Ta6SnSb in Pm-3 by PBE (remark: doubtful) → electronic density of states near the Fermi level (within about 0.4 eV) 0.688 states/eV per atom
CuZnS2 in P-4m2, neutral vacancy on the sulfur sublattice, periodic cell with 32 atoms by PBEsol → electronic density of states near the Fermi level (within about 0.4 eV) 0.487 states/eV per atom
TiTaCoAl3(010) slab in Amm2, 5.5 Å thick film by PBEsol → electron work function 4.33 eV
NbP in I41md, (110) surface, 8.2 Å film by revTPSS (remark: doubtful: it includes the strain energy of another functional's geometry) → surface energy per unit area 2.43 J m⁻²
ordered Si0.5Ge0.5 in P-6m2, iron dopant on a silicon site, substitution level 1/18 by PBE → a 3.953 Å, length of lattice vector c 6.509 Å, average bond length at the dopant site (4 nearest neighbors) 2.344 Å, volumetric strain based on volume per atom -0.226 %
wurtzite SnC in P63mc, (11-20) surface, 3.5 Å film, hydrogen-capped by PBEsol → centre-to-centre vertical distance between the film's highest and lowest atoms other than hydrogen 1.792 Å, d_min (non-H atoms only) 2.152 Å
β-Ge3N4 in P63/m, B substituting for Ge, 1 in 12 by PBE → energy of substitution 0.52 eV
Si2CSn in R3m by PBE → a 3.722 Å, length of lattice vector c 18.39 Å, mass density 4.221 g/cm^3, average distance from each atom to its closest neighbor 2.099 Å, average nearest-neighbor distance around Sn (CN = 3) 2.271 Å
WMoSe3Te in P3m1, neutral antisite selenium on the molybdenum sublattice, periodic cell with 24 atoms by rev-vdW-DF2 → computed largest energy gap near the Fermi level 0.335 eV, computed E_LUMO − E_HOMO 0.000 eV
cadmium stannate(010) slab in Pbam, 5.0 Å thick film by LDA → electron affinity (EA) 5.14 eV
molybdenum ditelluride in P21/m, freestanding sheet, layer count 2 by PBE+D3(BJ) → electron work function 4.43 eV; vs experiment: MoTe2 (1T' (monoclinic), P21/m): work function 4.5 eV (film, UPS)
MoSSe in P-3m1, sheet, 3 layers by PBE+D3(BJ) → cleaving energy 0.57 J m⁻²
α-GeTe in R3m, (11-20) surface, 6.2 Å film by r²SCAN (remark: doubtful: it includes the strain energy of another functional's geometry) → surface energy per unit area 0.36 J m⁻²
PbGe3SSe2Te, freestanding sheet by HSE06@PBE (remark: doubtful) → electron affinity (EA) 3.03 eV
Cu4SnAs10 in R3m, platinum dopant on a copper site (4-fold site), substitution level 1/8 by AM05 (remark: doubtful: it includes the strain energy of another functional's geometry) → energy of substitution 0.20 eV
MoFe3 in P63/mmc, (0001) surface, 8.1 Å film by PBEsol → electron work function 5.19 eV